Calculated properties

Cu2ZnSnS4 (CZTS) (space group Ama2, #40) was studied in MACE-MPA-0 (machine-learned potential), where its V/N equals 20.4 Å^3/atom. In the lab, Cu2ZnSnS4 (I-4) shows a volume of 20.02 Å³/atom (293 K, diffraction).